First-principles data

Pb2YSbO6 [Fm-3m] / r²SCAN / net moment 0.00 μB per atom
ZnRe2O8 (zinc perrhenate) [P-3m1] / HSE06 / computed band gap 5.58 eV
B1 barium telluride / PBE / volume 44.1 Å³ per atom [lab value: volume = 42.62 Å³/atom (diffraction)]
Ni3Si (trinickel silicide) [Pm-3m], NSP calculation / r²SCAN / energy of formation -0.44 eV per atom [lab value: Ni3Si (Pm-3m): formation enthalpy = -149.1 kJ/mol (298 K)]
Tl2HfCl6 (thallium hafnium chloride) [Fm-3m] / r2SCAN+rVV10 / energy of formation -1.84 eV per atom
SrLuAlO4 [C2/m] / r²SCAN / energy of formation -3.42 eV per atom
KBaMnIO6 [F-43m] / r2SCAN+U / density 5.61 g/cm³ / energy above competing phases 64 meV/atom
CsLi2LaAs2 [P-3m1] / HSE06 / computed least direct gap 1.51 eV
CaRhF7 [Imma] / HSE06 / computed least direct gap 2.17 eV
SrEu2Cl6 [Immm] / r²SCAN (remark: the magnetic order is undecided) / net moment 1.56 μB per atom
ScFeRu2 [Fm-3m] / r²SCAN / volume 14.6 Å³ per atom
Cs4CuAuSb2 [C2/m] / HSE06 / computed band gap 1.73 eV
Li2MgI4 [Fd-3m] / PBE / energy of formation -1.12 eV per atom
NaPb2IF4 [P4mm] / HSE06+D3 / computed band gap 3.62 eV
Cu2Se (copper(I) selenide) [R-3m] / r2SCAN+rVV10 / energy of formation -0.09 eV per atom [lab value: Cu2Se (phase not stated): formation enthalpy = -59.4 kJ/mol (298 K)]
ZrB3 [R-3m] / r²SCAN / net moment 0.00 μB per atom
Mg3OsH6 [Cm] / r²SCAN / energy of formation -0.29 eV per atom
Fe2AsO5 [I4_1/amd] / a learned potential, which relaxed it where DFT didn't / volume, as a learned potential alone relaxes it 12.03 Å³ per atom / formation energy, as a learned potential alone relaxes it -1.579 eV per atom / energy above rivals, as a learned potential alone relaxes it 58 meV per atom
L12 La3In [Pm-3m] / r²SCAN / density 6.73 g/cm³ / energy above competing phases 6 meV/atom / cohesive energy 3.93 eV/atom / states at Fermi level 1.18 per eV per atom
calcite-type strontium carbonate / HSE06 / energy of formation -2.34 eV per atom [lab value: SrCO3 (strontianite, Pnma): formation enthalpy = -1218.7 kJ/mol (298 K)]
CsPtSn [F-43m] / r²SCAN / density 6.25 g/cm³ / energy above competing phases 230 meV/atom / cohesive energy 3.46 eV/atom
SmGa3Al [I-4m2] / the free ion's multiplets / free f ion's effective moment at 300 K 1.6 μB
AgGdSe2 [I41md] / r²SCAN / density 6.97 g/cm³ / cohesive energy 4.36 eV/atom [lab value: AgGdSe2 (tetragonal, AgYbS2 type, I41md): density = 7.03 g/cm³ (X-ray)]
NiBeB [Pnma], NSP calculation / r²SCAN / density 5.43 g/cm³ / cohesive energy 5.08 eV/atom / states at Fermi level 0.353 per eV per atom
FeOF [P4/mbm] / r2SCAN+U / density 3.64 g/cm³ [lab value: FeOF (rutile, P42/mnm): density = 4.55 g/cm³ (single crystal, X-ray density, X-ray cell)]
La2InGa2 [Immm] / r²SCAN / density 6.72 g/cm³ / energy above competing phases 92 meV/atom / cohesive energy 3.84 eV/atom / states at Fermi level 0.84 per eV per atom
ZrWC2 [P6_3/mmc] / r²SCAN / density 10.88 g/cm³ / energy above competing phases 25 meV/atom / cohesive energy 7.79 eV/atom / states at Fermi level 0.03 per eV per atom
Na2AgAuS2 [C2/c] / PBEsol / energy of formation -0.62 eV per atom
WO2Cl2 (tungsten dichloride dioxide) [Cc] / r2SCAN+rVV10 / bulk modulus 33 GPa
LiCaH3 [Imma] / r²SCAN / net moment 0.00 μB per atom
galaxite (manganese aluminate) / r2SCAN+U / shear modulus 84 GPa / Young's modulus 221 GPa [lab value: shear modulus = 88.7 GPa (single crystal, Brillouin scattering)]
CsRuO3 [P-6m2] / r2SCAN+rVV10 / net moment 0.00 μB per atom